When CoCu2Pd3In6 [P2/m] is calculated with r2SCAN meta-GGA (remark: doubtful: it includes the strain energy of another functional's geometry), the formation energy from the elements is -0.28 eV atom⁻¹.

We ran r²SCAN+SOC on Nb6P7Ta [R-3m] (remark: doubtful: it includes the strain energy of another functional's geometry) and found that its formation energy from the elements is -0.68 eV atom⁻¹.

When ordered Cd0.5Hg0.5S0.5Se0.5 [Pmm2] is calculated with RPBE, the formation energy from the elements is -0.31 eV atom⁻¹.

We ran PBE+D3(BJ) on BiNbSe2Te2 [P-6m2] and found that its formation energy from the elements is -0.35 eV atom⁻¹.

We ran DFT-LDA on Mn5CdTe [P4/mmm] (remark: doubtful: it includes the strain energy of another functional's geometry) and found that its formation energy from the elements is 0.55 eV atom⁻¹.

When Sb4Sn3 [P63/m] is calculated with MS2 (remark: doubtful: it includes the strain energy of another functional's geometry), the formation energy from the elements is 0.11 eV atom⁻¹.

When Mn2GaAl [Pmmm] is calculated with DFT (PBE), the formation energy from the elements is -0.21 eV atom⁻¹.

When ordered Hf0.5Ti0.5O2 [Cmmm] is calculated with DFT (PBEsol), the formation energy from the elements is -3.26 eV atom⁻¹. When HfTiO4 (orthorhombic alpha-PbO2 type, disordered, Pbcn) is measured, the formation enthalpy is -2034 kJ/mol (powder, 298 K, oxide-melt solution calorimetry with tabulated oxide enthalpies).